Calculated properties

In4Se3S (Pm), atomically thin sheet, 1-layer / r2SCAN+D3(BJ) / computed Eg: 2.08 eV
Nb4BSi (P4/mcc), (101) surface, film 5.7 angstroms in thickness / HSE / computed Eg: 0.00 eV
L12 ytterbium trialuminide, (311) surface, film 7.6 angstroms in thickness / HSE / computed Eg: 0.00 eV; vs lab value: bulk YbAl3 (Pm-3m): band gap = 0 eV (a metal, no gap)
Zn4STe3 (I-42m), (100) surface, film 11.8 angstroms in thickness / HSE / computed Eg: 1.66 eV
In3Al2As4Sb (Imm2), (010) surface, film 4.3 angstroms in thickness / HSEsol+SOC / computed Eg: 1.70 eV
Mg3NiIn3Ge2 (P-62m), (10-10) surface, film 12.5 angstroms in thickness / r²SCAN / computed Eg: 0.00 eV
Tl5F3Br2 (C2/m) / HSE / computed Eg: 2.90 eV
FeCo4 (R-3m), (0001) surface, 12.0 Å film / PBEsol+DMFT / computed Eg: 0.00 eV